{"compound": "GeICl", "space_group": "#156", "method": "r2SCAN+D4", "volume [Å³/atom]": 30.7}
{"compound": "CuFe3O6 (copper iron oxide)", "space_group": "#146", "system": "compare: mixture", "method": "PBEsol against the same mixture", "energy in PBEsol above the mixture of its competing phases [meV per atom]": -37}
{"compound": "LiF", "space_group": "P-6m2", "system": "start: r²SCAN", "method": "G0W0@r2SCAN", "least direct gap by G0W0 from r2SCAN [eV]": 14.50, "excess of the least direct gap over the band gap by G0W0 from r2SCAN [eV]": 0.00, "lab value": "LiF (Fm-3m): band gap 14.0 eV"}
{"compound": "Cs2Zn3SnAs4 (cesium zinc tin arsenide)", "space_group": "#72", "method": "HSE06 hybrid DFT", "computed least direct gap [eV]": 0.62}
{"compound": "Li4Ni3Fe4O11", "space_group": "Imm2", "method": "r2SCAN+U", "magnetic moment [μB/atom]": 0.00}
{"compound": "Ti2VC3 (titanium vanadium carbide)", "space_group": "#139", "method": "r2SCAN meta-GGA", "density [g/cm³]": 5.22, "energy above competing phases [meV/atom]": 34, "cohesive energy [eV/atom]": 6.97, "states at Fermi level [per eV per atom]": 0.33}
{"compound": "Sn2P2S6", "space_group": "#1", "method": "r2SCAN+rVV10", "volume [Å³/atom]": 24.4, "lab value": "Sn2P2S6 (P21/c): volume 22.66 Å³/atom (diffraction)"}
{"compound": "Li2Co2(PO4)(P2O7)", "space_group": "#1", "method": "r2SCAN meta-GGA", "magnetic moment [μB/atom]": 0.00}
{"compound": "LiLu2NbO6", "space_group": "R3", "method": "r2SCAN meta-GGA", "formation energy [eV/atom]": -3.28}
{"compound": "HfMn6Ge6 (hafnium manganese germanide)", "space_group": "#191", "method": "r2SCAN meta-GGA", "largest atomic moment [μB]": 2.42, "magnetisation [T]": 0.00, "size of the spin polarisation at Fermi level [%]": 0.0, "lead of parallel spins over the best other order [meV per magnetic atom]": -15}
{"compound": "Ta6W2Ir", "space_group": "R-3", "method": "r2SCAN meta-GGA", "formation energy [eV/atom]": -0.20}
{"compound": "NpON", "space_group": "#129", "method": "r2SCAN meta-GGA", "volume [Å³/atom]": 12.6}
{"compound": "Cr2CCl2", "space_group": "#166", "method": "r2SCAN+rVV10", "volume [Å³/atom]": 14.7}
{"compound": "RbMnFeF6 (rubidium manganese iron fluoride)", "space_group": "#47", "method": "r2SCAN+rVV10", "formation energy [eV/atom]": -2.85}
{"compound": "RbAlI4 (rubidium aluminum iodide)", "space_group": "#137", "method": "HSE06 hybrid DFT", "computed band gap [eV]": 3.90}
{"compound": "intermetallic Co3Ru6Ga7", "space_group": "#123", "method": "DFT (PBE)", "computed band gap [eV]": 0.00}